Compound, Space group, Case, lab value, Theory, Remark, Result
Pd6Ge2Si, P-62m, P-62m order with 50% unlike pairs, -, LDA, -, "near-Fermi-level density of states (DOS, window half-width ≈ 0.4 eV) 0.246 states/eV per atom"
nichromite (nickel(II) chromite), -, "under biaxial strain of +4.5% in the (001) plane, other dimensions fixed", "unstrained NiCr2O4 (Fddd): ordered moment 1.83 μB (for Ni, 2 K, neutron powder diffraction)", optB88-vdW, -, "near-Fermi-level density of states (DOS, window half-width ≈ 0.4 eV) 0.525 states/eV per atom; DOS spin polarization near EF 99.92 %; maximum site-projected spin moment 2.710 Bohr magnetons"
W2CsO6, Fd-3m, -, -, PBEsol, -, "near-Fermi-level density of states (DOS, window half-width ≈ 0.4 eV) 0.502 states/eV per atom"
Re2SSe3, P-3m1, -, -, r²SCAN+D3(BJ), doubtful: it relaxed to a cell whose proportions differ from the given one's by over 8%, "near-Fermi-level density of states (DOS, window half-width ≈ 0.4 eV) 0.812 states/eV per atom"
WMo6C7, P-6m2, +1.6% biaxial strain in the (11-20) plane, -, TPSS, -, "near-Fermi-level density of states (DOS, window half-width ≈ 0.4 eV) 0.214 states/eV per atom"
AlMnVC, P-6m2, -, -, PBEsol, -, "near-Fermi-level density of states (DOS, window half-width ≈ 0.4 eV) 0.740 states/eV per atom; DOS spin polarization near EF 4.17 %; maximum site-projected spin moment 1.173 Bohr magnetons"
ZnAg2SiH8, P3m1, keeping the Ag2ZnGeH8 lattice, -, LDA, -, "near-Fermi-level density of states (DOS, window half-width ≈ 0.4 eV) 0.131 states/eV per atom"
SbB7N8, P-6m2, -, -, PBE+D3(BJ), -, "near-Fermi-level density of states (DOS, window half-width ≈ 0.4 eV) 0.110 states/eV per atom"
Ti2Zr3HfN6, P-3m1, +2% uniaxial strain parallel to [11-20], -, PBE, -, "near-Fermi-level density of states (DOS, window half-width ≈ 0.4 eV) 0.343 states/eV per atom"
MoTa5C6, P-3m1, -, -, PBE, -, "near-Fermi-level density of states (DOS, window half-width ≈ 0.4 eV) 0.364 states/eV per atom"
ScB7P8, Pmm2, -, -, rev-vdW-DF2, -, "near-Fermi-level density of states (DOS, window half-width ≈ 0.4 eV) 0.193 states/eV per atom"
W3NbSe8, Imm2, P = 6 GPa, -, GFN1-xTB (tight binding), -, "near-Fermi-level density of states (DOS, window half-width ≈ 0.4 eV) 0.306 states/eV per atom"